MgN2O2PY in Pnma by DFT-r2SCAN => calculated energy gap 3.6 eV
La2NaO11Sb3 in Pn-3 by DFT-r2SCAN => formation energy -2.3 eV per atom
BCoGa in Cmmm by DFT-r2SCAN => formation energy -0.1 eV per atom
Na2NbO6Ru in Imma by DFT-r2SCAN => formation energy -2.0 eV per atom
La2PbSb2Te3 in Cmcm by r2SCAN+rVV10 => volume per atom 31 Å3/atom
Al2Au2Fe in I4/mmm by DFT-r2SCAN => shear elastic modulus 51 GPa, Young's modulus (Y) 137 GPa
As2Mg2O7 in P2_1/c by DFT-r2SCAN => formation energy -2.1 eV per atom
C2Nb2Zr in R-3m by DFT-r2SCAN => compression modulus 227 GPa
BeNaP in P6_3/mmc by DFT-HSE06 => calculated energy gap 2.2 eV
C3GeMo2Ti2 in P6_3/mmc by DFT-r2SCAN => volume per atom 11 Å3/atom
Ba3O5Si in I4/mcm by r2SCAN+rVV10 => crystal density 5.84 g/cm3, energy relative to competing phases -10 meV per atom, energy of cohesion 6.09 eV per atom
(110)-oriented antiperovskite CLa3Sn surface by DFT-r2SCAN (remark: perhaps lowered by a distortion) => surface formation energy 0.8 J/m^2
O24SrV6Y5 in I-4m2 by r2SCAN+U => compression modulus 126 GPa
PtS in P4_2/m by DFT-r2SCAN => calculated energy gap 0.5 eV [measured: PtS (tetragonal, B17, P42/mmc): optical gap = 0.8 eV (polycrystal)]
CaCu4La in Imm2 by DFT-r2SCAN => volume per atom 19 Å3/atom
Ti3O5 in C2/m by DFT-HSE06 => calculated minimum direct energy gap 1.39 eV, crystal density 4.18 g/cm3, energy relative to competing phases 27 meV per atom [measured: band gap = 0.14 eV, density = 4.24 g/cm³ (monoclinic, X-ray density)]
elpasolite Cl6Cs2LuNa in Fm-3m by r2SCAN+rVV10 => formation energy -2.5 eV per atom [measured: formation enthalpy = -2390 kJ/mol, or -2.48 eV/atom (ideal cryolite (elpasolite), cubic, single crystal, 298 K, solution calorimetry with thermochemical cycle)]
(100)-oriented Cd3K2Te4 surface in Pnma by r2SCAN+rVV10 => surface formation energy 0.3 J/m^2
O3Te in Pnma by DFT-HSE06 => calculated minimum direct energy gap 2.94 eV, calculated band gap in the presence of spin-orbit coupling 2.94 eV, crystal density 6.20 g/cm3, energy relative to competing phases 12 meV per atom [measured: O3Te (R-3c): band gap = 3.1 eV (reanalysis of a published diffuse reflectance spectrum); O3Te (α): density = 5.08 g/cm³]
Ge9As in R3m by r2SCAN+rVV10 => volume per atom 23 Å3/atom
Ba5LaZn2Ta4O18 in P3 by DFT-r2SCAN (remark: the magnetic order is undecided) => maximum atomic magnetic moment μ_max 0.14 μB, magnetic polarization J 0.02 T, abs((N_↑ − N_↓)/(N_↑ + N_↓)) at EF 43 %
Ba22O39Rb2Si8 in P4/m by DFT-r2SCAN => crystal density 5.56 g/cm3, energy relative to competing phases 14 meV per atom, energy of cohesion 5.82 eV per atom
LiCa2CeSeS3 in Pnma by DFT-r2SCAN => shear elastic modulus 30 GPa, Young's modulus (Y) 74 GPa
(001)-oriented Ca4I12KNaRb2 surface in C2/m by r2SCAN+rVV10 => valence band maximum below the vacuum level 4.9 eV